At the PBEsol level, Ir5Ag [P4/mmm] shows a bulk modulus of 303 GPa.

According to LDA, Cu4NiPt5 [P4/mmm, tetragonal] has a net moment of 0.12 μB per atom.

At the PBEsol+D3(BJ) level, AgAuLa2O4 [P-1, triclinic] (-1% [010] uniaxial strain) shows a mean electron mass of 0.62 electron masses.

At the r²SCAN-L level, Ge3Hf3NiPt2 [P3m1, trigonal] shows a computed smallest direct gap of 1.362 eV.

According to PET-OMat-S (machine-learned potential), hR24-B3W [R-3m, rhombohedral] has an energy of formation of -0.26 eV per atom.

At the r2SCAN level, FeIn4 [Im-3m, cubic] shows a density of 7.599 g/cm³, a mean distance to the nearest neighbour of 2.634 Å, a lattice constant a of 6.083 Å and a mean distance from the Fe site to its 8 nearest neighbours of 2.634 Å.

According to PBEsol, tetragonal O2Zr (shear strain of +0.75% between the [001] and [110] directions) has an energy relative to the unstrained cell of 0.060 meV/atom and a shear stress of 0.254 GPa.

At the HSE03 level, CoFeNi10Pd4 [C2/m, monoclinic] (+0.5% [010] uniaxial strain) shows a density of states within about 0.4 eV of the Fermi level of 0.380 states/eV per atom, a spin polarisation near the Fermi level of -42.21 % and a largest spin moment on one atom of 3.398 μB.

At the r²SCAN+D3(BJ) level, O2Sc [C2/m, monoclinic] (-1.2% (001) biaxial strain) shows a volume of 10.3 Å³ per atom.

According to PBEsol, Na2NbS4V [P-6m2, hexagonal] (remark: without LO-TO splitting) has a top optical phonon of 444 cm⁻¹.

According to PET-MAD-S 1.6 (machine-learned potential), Be3Hg2S4Se [I-4m2, tetragonal] has an energy of formation of -0.72 eV per atom.

At the PBEsol level, Pd3V [Pm-3m, cubic] (+1% biaxial (001) strain at constant perpendicular cell length) shows a density of states within about 0.2 eV of the Fermi level of 1.197 states/eV per atom, a spin polarisation near the Fermi level of 88.22 %, a largest spin moment on one atom of 1.291 μB, an energy relative to the unstrained cell of 3.689 meV/atom and a mean in-plane stress, positive in tension of 4.433 GPa.

According to r²SCAN+rVV10, GeSSe [P6_3mc, hexagonal] has a bulk modulus of 39 GPa.

At the MACE-MPA-0 (machine-learned potential) level, FeNi12Pt3 [P4/mmm, tetragonal] shows an elastic constant C44 of 126.5 GPa, a Poisson's ratio (Hill average) of 0.308, a longitudinal speed of sound in a polycrystal of 5.382 km/s, a transverse speed of sound in a polycrystal of 2.834 km/s and an elastic Debye temperature of 412.5 K.

According to AM05, AgAlPtRu [F-43m, cubic] has a mean Fermi velocity of 2.377 10⁵ m/s, a spin polarisation near the Fermi level of -16.74 % and a largest spin moment on one atom of 0.450 μB.

At the PBEsol level, Mn3NiSi4Y2 [P-4m2, tetragonal] shows a density of 5.715 g/cm³, a mean distance to the nearest neighbour of 2.445 Å, a lattice constant a of 3.871 Å, a lattice constant c of 9.961 Å and a mean distance from the Ni site to its 4 nearest neighbours of 2.276 Å.

At the PBEsol level, Ag3Al2Cu3Ni2 [Pm, monoclinic] shows a net moment of 0.03 μB per atom.

According to LDA, CdO4Sn2Zn [Cmmm, orthorhombic] has a computed band gap of 0.00 eV.

According to optB88-vdW, HfPtS6Sn [P-31c, trigonal] (remark: doubtful: it includes the strain energy of another functional's geometry) has an energy of formation of -1.01 eV per atom.

At the DD-PBE0 level, beta-NOTa [P2_1/c, monoclinic] (under 5 GPa) shows a computed band gap of 2.94 eV. Experiment gives NOTa (P21/c) at ambient pressure a band gap of 2.4 eV (powder, diffuse reflectance).

According to G0W0+BSE, O7SrTi3 [P2_1/m, monoclinic] (+2% [100] uniaxial strain) has a binding energy of the lowest direct exciton of 0.644 eV and a refractive index at 589 nm with excitons of 2.176.

According to rev-vdW-DF2, Mo2S5SnTe [P3m1, trigonal] has a density of 5.418 g/cm³, a mean distance to the nearest neighbour of 2.516 Å, a lattice constant a of 3.379 Å, a lattice constant c of 18.55 Å and a mean distance from the Sn site to its 6 nearest neighbours of 2.555 Å.

According to r²SCAN+D3(BJ), HfS2Se2Zr [C2/m, monoclinic] has a volume of 24.0 Å³ per atom.

According to PBEsol, As2B7P3Sb2 [R3m, rhombohedral] has a volume of 13.9 Å³ per atom.

According to SevenNet-0+D3(BJ) (machine-learned potential), F2Na4SrTe2 [P4/mmm, tetragonal] (under 2 GPa) has a volume of 25.6 Å³ per atom.

According to SOGGA, D022 NbPd3 [I4/mmm] has a volume of 14.8 Å³ per atom. Experimentally, it has a volume of 14.90 Å³/atom (diffraction).

At the r2SCAN level, K4HClBr2 [P2/m] (remark: doubtful) shows a hole mass (harmonic mean over directions) of 5.270 m_e.

According to LDA, MoSi4C5 [R3m] (-0.5% biaxial strain in the (0001) plane) has a computed band gap of 0.00 eV.

At the HSE06 level, Al3Pu [Pm-3m, cubic] (+4.5% (001) biaxial strain) shows a net moment of 0.00 μB per atom.

At the WC level, Hg3Mg3Se4Te2 [P3m1, trigonal] (remark: doubtful: it includes the strain energy of another functional's geometry) shows an energy of formation of -0.60 eV per atom.

At the PET-OMat-S (machine-learned potential) level, Ca2Rh [I4/mmm, tetragonal] shows an elastic Debye temperature of 217.5 K.

At the MACE-MPA-0 (machine-learned potential) level, Ta3Nb5N8 [P-6m2] (P-6m2 order with 19% unlike pairs) shows an elastic Debye temperature of 607.7 K.